Computed values

* orthorhombic LiN3Si2 (Cmc2_1, #36): r2SCAN atomic volume 10 A^3/atom
* tetragonal Fe2Ga2Te5 (P-4, #81): r2SCAN+rVV10 atomic volume 28 A^3/atom
* tetragonal Al5InMn3 (P4/nmm, #129): r2SCAN atomic volume 15 A^3/atom
* cubic B6CeH24Sc (Fm-3, #202): r2SCANh atomic volume 10 A^3/atom
* tetragonal Fe8TbV4 (I4/mmm, #139): r2SCAN atomic volume 14 A^3/atom
* rhombohedral S (R-3, #148): HSE06+D3 atomic volume 22 A^3/atom; vs expt.: volume = 23.56 Å³/atom (183 K, diffraction)
* monoclinic AuBiHfTe4 (P2/m, #10): r2SCAN+rVV10 atomic volume 32 A^3/atom
* CuAlS2 (Pmc21): r2SCAN atomic volume 18 A^3/atom; vs expt.: CuAlS2 (I-42d): volume = 18.57 Å³/atom (diffraction)